DFT results

| compound | symmetry | system | method | remark | result | lab value |
|---|---|---|---|---|---|---|
| PdPtTe2 | No. 187 | (2+2) SL | r2SCAN | - | V/N 21.8 A^3/atom | - |
| GaBiAl2O6 | R3 | 1 + 1 superlattice | MACE-MPA-0 (machine-learned potential) | - | formation energy -2.32 eV atom⁻¹ | - |
| Ta2Zn3Pt3 | No. 25 | (1+1) SL | LDA | - | DOS within ~0.4 eV of E_F 0.533 states/eV per atom | - |
| Sr4SbBiO | No. 107 | - | HSE06 | - | V/N 31.4 A^3/atom | - |
| Au2NiGa | I4/mmm | - | SevenNet-l3i5 (machine-learned potential) | doubtful: it relaxed to a cell whose proportions differ from the given one's by over 8% | formation energy -0.11 eV atom⁻¹ | - |
| Y2AlSn2 | Immm | - | HSE06 | - | computed energy gap 0.00 eV | - |
| CaMgLa2Ga8 | No. 115 | (2+2) SL | r2SCAN+SOC | - | computed energy gap 0.00 eV | - |
| Ba2Sr2AgAuO4F2 | No. 12 | (4+4) SL | mBJ | - | electron effective mass 2.07 m_e | - |
| Cr3Ge | No. 194 | - | r2SCAN | - | DOS within ~0.4 eV of E_F 0.892 states/eV per atom | - |
| KNaCu2Se2 | No. 164 | - | PBEsol | - | G_Hill 24.52 GPa; E_VRH 61.68 GPa; C11 119.6 GPa; C12 48.55 GPa; C13 16.25 GPa; C33 43.03 GPa | - |
| Hg4SrBiAs | No. 160 | (1+1) SL | r2SCAN | - | crystallographic density D_x 9.952 g cm⁻³; mean nearest-neighbour (NN) spacing 3.020 angstrom; a 5.160 angstrom; unit-cell parameter c 25.48 angstrom; average distance between As and its 11 nearest neighbours 3.240 angstrom; average distance between Bi and its 11 nearest neighbours 3.380 angstrom | - |
| CaMgSbI | - | nanosheet | r2SCAN | - | CBM depth below vacuum 3.53 eV | - |
| L12 Pt3Ga | No. 221 | - | PET-MAD-S 1.6 (machine-learned potential) | - | formation energy -0.47 eV atom⁻¹ | formation enthalpy = -165 kJ/mol (powder, direct synthesis calorimetry at 1373 K) |
| CoFe3PdNi | No. 6 | - | AM05 | - | net spin moment 1.74 μB/atom | - |
| MgCd2Al | No. 63 | - | PET-OMAD-S (machine-learned potential) | - | G_Hill 10.93 GPa; E_VRH 30.77 GPa; highest Γ-point phonon frequency of the simulation cell 246.5 cm⁻¹; Poisson's ratio (Voigt–Reuss–Hill average) 0.408; speed of sound (longitudinal, polycrystalline) 3.497 km s⁻¹; transverse sound velocity v_t of the polycrystalline aggregate 1.381 km s⁻¹ | - |
| BaSrCoGe | No. 6 | (1+1) SL | r2SCAN | - | DOS within ~0.4 eV of E_F 1.056 states/eV per atom | - |